Formula, Space group, Case, lab value, Theory, Computed E_gap [eV]
Pb₂TiSnO₆, P4/mmm, "P4/mmm configuration, 33% heteroatomic pairs", -, optB88-vdW, 1.76
defect chalcopyrite zinc indium selenide, -, (001)-plane biaxial strain: +2%, "unstrained ZnIn2Se4 (defect chalcopyrite, I-4): band gap = 1.82 eV (photoelectric)", HSE06@PBE, 1.68
ordered BaAl₂As₀.₅P₁.₅, P2₁, -, -, DFT-HSE06, 1.55
ordered Ge₀.₂₅Si₀.₇₅O₂, P321, "P321 configuration, 50% heteroatomic pairs", -, HSE06@PBE, 6.71
Tl2Na2PBr, P4mm, on the lattice of Cs2Na2PBr, -, DFT (LDA), 0.22
ScGa3N4, P-6m2, -, -, GW (G0W0 from PBE), 1.63
CuInCr2Se6, R3, -, -, DFT-HSE06, 0.00
ordered W₀.₅Mo₀.₅SSe, Cm, -, "W0.5Mo0.5SSe (alloy, P63/mmc): optical gap = 1.74 eV (nanostructure, UV-Vis absorbance)", PBE0@PBE, 2.05